DFT results

## NiO [P63/mmc]
r2SCAN+U results
modulus of rigidity (G): 97 GPa
Young's modulus: 253 GPa
expt.: NiO (Fm-3m): shear modulus 90.77 GPa (single crystal, 298 K), Young's modulus 231.9 GPa (single crystal, 298 K)